1. HfNbGe4 (F222): PET-MAD-S 1.6 (machine-learned potential) incompressibility 124 GPa
2. beta-tritin tetranitride: DFT-LDA (remark: without LO-TO splitting) highest Γ-point phonon frequency 781 cm-1
3. MgZnAl$_4$O$_8$ (No. 216), biaxially strained by +0.75% in the (111) plane: DFT (PBEsol) hole effective mass (harmonic mean over directions) 1.047 mₑ, elastic strain energy 1.250 meV atom⁻¹, average of the two in-plane principal stresses (tension taken as positive) 3.148 GPa
4. ZrGe$_3$O$_8$ (No. 21): rigid-ion Morse (force field) V/N 11.2 Å3/atom
5. FeTaO4 (P21/c): r2SCAN meta-GGA (remark: not the ground state) V/N 11.2 Å3/atom
6. MgZn3O4 (P3m1), -1% biaxial strain in the (10-10) plane: DFT (PBEsol) hole effective mass (harmonic mean over directions) 0.683 mₑ, elastic strain energy 1.457 meV atom⁻¹, average of the two in-plane principal stresses (tension taken as positive) -1.787 GPa
7. In2SbF (P-6m2): DFT-LDA DOS near E$_F$ (about ±0.2 eV) 0.411 states/eV per atom
8. CuGeO$_2$ (No. 129): PBEsol+U DOS near E$_F$ (about ±0.2 eV) 0.238 states/eV per atom
9. MgGeO$_2$ (No. 36): DFT-LDA hole effective mass (harmonic mean over directions) 0.957 mₑ
10. cubic perovskite potassium trifluoronickelate, biaxially strained by -1.5% in the (001) plane: SevenNet-l3i5 (machine-learned potential) highest Γ-point phonon frequency of the simulation cell 491.0 cm-1, elastic strain energy 3.078 meV atom⁻¹, average of the two in-plane principal stresses (tension taken as positive) -2.511 GPa
11. bismuth antimonate (No. 65), biaxially strained by -1.6% in the (001) plane: DFT (PBEsol) hole effective mass (harmonic mean over directions) 0.659 mₑ, elastic strain energy 6.390 meV atom⁻¹, average of the two in-plane principal stresses (tension taken as positive) -4.286 GPa
12. SnSiO4 (C2): PBE0 computed E$_g$ (direct) 5.090 eV
13. Cd$_2$SSe (No. 156): DFT (PBE) E$_f$ -0.67 eV per atom
14. Tl2LiBiCl6 (P4/mmm), on the lattice of Cs2LiBiCl6: DFT (PBE) (remark: without LO-TO splitting) highest Γ-point phonon frequency 229 cm-1
15. In3PAs2 (P3m1), -2% uniaxial strain along [0001]: GFN1-xTB (tight binding) (remark: without LO-TO splitting) highest Γ-point phonon frequency 338 cm-1
16. SiGe (No. 194): PET-MAD-S 1.6 (machine-learned potential) isotropic shear modulus μ (Hill approximation) 32.68 GPa, Young's modulus E in the Hill approximation 86.79 GPa, energy difference ΔE with respect to the Cm phase 491.5 meV atom⁻¹, Poisson's ratio ν$_H$ in the Hill approximation 0.328, polycrystalline longitudinal sound velocity 5.204 km/s, speed of sound (shear waves, polycrystal) 2.633 km/s
17. CaSrSn$_2$O$_6$ (No. 123): DFT (PBEsol) conduction-band effective mass 0.21 mₑ
18. HgMn (No. 123), cell parameters taken from PtMn: revPBE computed band gap 0.00 eV; vs experiment: unstrained HgMn (Pm-3m): band gap = 0 eV (metallic, no gap)
19. Zr4S5Se3 (Cm): MACE-MPA-0 (machine-learned potential) (remark: without LO-TO splitting) highest Γ-point phonon frequency 298 cm-1
20. In$_4$AlGaAs$_4$Sb$_2$ (No. 156), -2.4% uniaxial deformation along [1$\bar{1}$00]: DFT (PBEsol) cell length a 4.257 Å, lattice parameter c 21.20 Å, density 5.396 g cm⁻³, avg. NN distance r$_{NN}$ 2.569 Å, shortest center-to-vertex distance in the In coordination polyhedron 2.624 Å, distance from indium to the furthest atom in its first coordination sphere 2.824 Å
21. LiCuS$_2$ (No. 58): DFT (PBEsol) cell length a 5.843 Å, b 6.521 Å, lattice parameter c 3.359 Å, density 3.493 g cm⁻³, avg. NN distance r$_{NN}$ 2.303 Å, shortest center-to-vertex distance in the S coordination polyhedron 2.223 Å
22. 6H-zinc monosulfide, P63mc configuration 2 prior to optimization: PBE0 computed band gap 4.18 eV; vs experiment: band gap = 3.84 eV (6H)
23. Zn$_3$PBi (No. 25), biaxially strained by +1.6% in the (001) plane: DFT (PBEsol) (remark: doubtful) elastic strain energy 1.574 meV atom⁻¹
24. Pb$_2$SnSe$_3$ (No. 164): DFT (PBEsol) V/N 28.4 Å3/atom
25. ruthenium(IV) sulfide (No. 205), cell parameters taken from FeS$_2$: DFT (PBEsol) (remark: without LO-TO splitting) highest Γ-point phonon frequency 531 cm-1
26. elemental iron (No. 139), +2.4% uniaxial deformation along [001]: DFT-LDA magnetic moment 0.00 Bohr magnetons per atom; vs experiment: Fe (bct, I4/mmm): saturation moment per atom = 2.2 μB (40 K, 0.8 nm film on MgO(001), Au capped, polarised neutron reflection)
27. Sn4SSe2Te (Pm): r2SCAN+rVV10 computed band gap 0.66 eV
28. tungstia (No. 113): r2SCAN+rVV10 E$_f$ -2.28 eV per atom; vs experiment: WO3 (P21/c): formation enthalpy = -201.45 kcal/mol, or -2.1839 eV/atom (298 K, yellow form)
29. thortveitite-type indium pyrosilicate, -2.4% uniaxial deformation along [100]: PET-OMat-S (machine-learned potential) elastic strain energy 4.148 meV atom⁻¹, uniaxial stress (tension positive) -4.397 GPa
30. Cs$_2$SnAs$_2$ (No. 72): r2SCAN meta-GGA hole effective mass (harmonic mean over directions) 0.994 mₑ
31. cubic lanthanum aluminium oxide, +1% uniaxial deformation along [001]: GW (G0W0 from PBE) computed E$_g$ (direct) 4.815 eV; vs experiment: unstrained LaAlO3 (R-3c): band gap = 5.6 eV (single crystal, optical measurement)
32. Ga2TeS (Fmmm): r2SCAN meta-GGA E$_f$ -0.35 eV per atom